Calculated properties

GaAl₂N₃ (Cmc2₁) (ε_biax = -0.8% in the (001) plane) was studied in HSE06@PBE, where its calculated band gap equals 4.8 eV. In the lab, GaAl2N3 (alloy, P63mc) shows a band gap of 4.87 eV (film, optical transmittance and reflectance).

Ga₆Al₂P₇As (P3m1) was studied in DFT-HSE06, where its calculated band gap equals 2.1 eV.